radium barium oxide Ra$_{3}$BaO$_{4}$ (space group Cmmm) by r2SCAN+D4 (remark: without LO-TO splitting) -> top zone-centre optical mode 383 cm^-1
Hg2Zn2STe3 (space group Pm), at 4 GPa by r2SCAN (remark: without LO-TO splitting) -> top zone-centre optical mode 268 cm^-1
zirconium gold germanide ZrAuGe$_{2}$ (space group P4/nmm) by HSE12s (remark: without LO-TO splitting) -> top zone-centre optical mode 220 cm^-1
Mg$_{2}$Hg$_{3}$Se$_{3}$Te$_{2}$ (space group R3m), biaxial ε$_{∥}$ = +3%, (0001) plane by r2SCAN (remark: without LO-TO splitting) -> top zone-centre optical mode 298 cm^-1
LaH2I (space group R-3m) by LDA (remark: without LO-TO splitting) -> top zone-centre optical mode 1069 cm^-1
TiAuZnSi (space group Pmmm) by PBEsol (remark: without LO-TO splitting) -> top zone-centre optical mode 328 cm^-1
BaSb$_{2}$As$_{2}$O$_{11}$ (space group R$\bar{3}$m) by MACE-MPA-0 (machine-learned potential) (remark: without LO-TO splitting) -> top zone-centre optical mode 960 cm^-1
zinc phosphide ZnP$_{2}$ (space group P6$_{3}$/mmc) by HSE06 (remark: without LO-TO splitting) -> top zone-centre optical mode 413 cm^-1
InAl2As2Bi (space group Pm) by PBEsol (remark: without LO-TO splitting) -> top zone-centre optical mode 342 cm^-1
laitakarite (Bi$_{4}$Se$_{2}$S), P = 1.5 GPa by LDA (remark: without LO-TO splitting) -> top zone-centre optical mode 225 cm^-1
2H-VS$_{2}$ by r2SCAN+rVV10 (remark: without LO-TO splitting) -> top zone-centre optical mode 443 cm^-1 [experiment: VS2 (P-3m1): highest zone-centre phonon = 390 cm⁻¹ (powder, 5 K, far-infrared absorption in a CsI pellet)]
copper mercury lead sulfide Cu$_{2}$HgPbS$_{4}$ (space group I$\bar{4}$2m), P = 2 GPa by PBEsol (remark: without LO-TO splitting) -> top zone-centre optical mode 305 cm^-1
AlSb (space group F-43m) by PBEsol (remark: without LO-TO splitting) -> top zone-centre optical mode 312 cm^-1 [experiment: highest zone-centre phonon = 319 cm⁻¹ (infrared reststrahlen reflectivity)]
lanthanum copper sulfide LaCuS$_{2}$ (space group P3m1), [0001]–[1$\bar{1}$00] shear strain: +1.5% by HISS (remark: without LO-TO splitting) -> top zone-centre optical mode 318 cm^-1
sodium zinc antimonide NaZnSb (space group F$\bar{4}$3m) by BEEF-vdW (remark: without LO-TO splitting) -> top zone-centre optical mode 203 cm^-1
SO$_{2}$ (space group Pmc2$_{1}$) by r2SCAN+D3(BJ) (remark: without LO-TO splitting) -> top zone-centre optical mode 1248 cm^-1 [experiment: SO2 (Aea2): highest zone-centre phonon = 1322 cm⁻¹ (infrared absorption)]
potassium mercury selenide K$_{2}$HgSe$_{2}$ (space group I4/mmm) by r2SCAN (remark: without LO-TO splitting) -> top zone-centre optical mode 259 cm^-1
BaSr2CaTe4 (space group P2/m), -0.5% biaxial strain in the (100) plane by PBEsol (remark: without LO-TO splitting) -> top zone-centre optical mode 168 cm^-1
Ba-Ag-Pt-Au compound BaAg$_{2}$PtAu (space group I4mm) by PBEsol (remark: without LO-TO splitting) -> top zone-centre optical mode 158 cm^-1
gallium indium phosphide GaIn$_{2}$P$_{3}$ (space group Imm2) by PBEsol (remark: without LO-TO splitting) -> top zone-centre optical mode 360 cm^-1
anatase TiO$_{2}$, uniaxial [001] strain of -0.8% by PET-OMAD-S (machine-learned potential) (remark: without LO-TO splitting) -> top zone-centre optical mode 609 cm^-1 [experiment: unstrained TiO2 (anatase, I41/amd): highest zone-centre phonon = 639 cm⁻¹ (powder, Raman)]
PtSiS (space group Pca2$_{1}$) by SevenNet-0+D3(BJ) (machine-learned potential) (remark: without LO-TO splitting) -> top zone-centre optical mode 417 cm^-1
strontium zirconium fluoride SrZrF$_{6}$ (space group P312) by PBEsol (remark: without LO-TO splitting) -> top zone-centre optical mode 591 cm^-1
alpha-Bi$_{2}$Te$_{3}$, uniaxial [11$\bar{2}$0] strain of -1.5% by HSE06+D3(BJ) (remark: without LO-TO splitting) -> top zone-centre optical mode 155 cm^-1 [experiment: unstrained Bi2Te3 (rhombohedral, R-3m): highest zone-centre phonon = 133 cm⁻¹ (300 K, Raman)]
Hg$_{4}$ZnS$_{4}$Te (space group Imm2), with the lattice vectors of Cd$_{4}$ZnS$_{4}$Te by PET-MAD-S 1.6 (machine-learned potential) (remark: without LO-TO splitting) -> top zone-centre optical mode 282 cm^-1
CsCl-type LiPd (space group Pm$\bar{3}$m), biaxial ε$_{∥}$ = +2%, (111) plane by PBEsol (remark: without LO-TO splitting) -> top zone-centre optical mode 408 cm^-1
bismuth yttrium fluoride BiYF$_{6}$ (space group Fm$\bar{3}$m) by PBEsol (remark: without LO-TO splitting) -> top zone-centre optical mode 565 cm^-1
tin zirconium selenide Sn$_{2}$ZrSe$_{6}$ (space group R$\bar{3}$), biaxial ε$_{∥}$ = -3.6%, (0001) plane by r2SCAN+D3(BJ) (remark: without LO-TO splitting) -> top zone-centre optical mode 274 cm^-1
Zn$_{3}$GeN (space group Pm$\bar{3}$m) by HSE06 (remark: without LO-TO splitting) -> top zone-centre optical mode 404 cm^-1
barium silicide BaSi$_{2}$ (space group P6/mmm), uniaxial [11$\bar{2}$0] strain of -0.5% by MACE-MPA-0 (machine-learned potential) (remark: without LO-TO splitting) -> top zone-centre optical mode 309 cm^-1 [experiment: BaSi2 (orthorhombic, Pnma): highest zone-centre phonon = 486 cm⁻¹ (film, Raman microscopy)]
Hg$_{3}$S$_{2}$Te (space group R3m) by PBEsol (remark: without LO-TO splitting) -> top zone-centre optical mode 266 cm^-1
MgZn3Se2Te2 (space group P3m1), at 2 GPa by PBEsol (remark: without LO-TO splitting) -> top zone-centre optical mode 321 cm^-1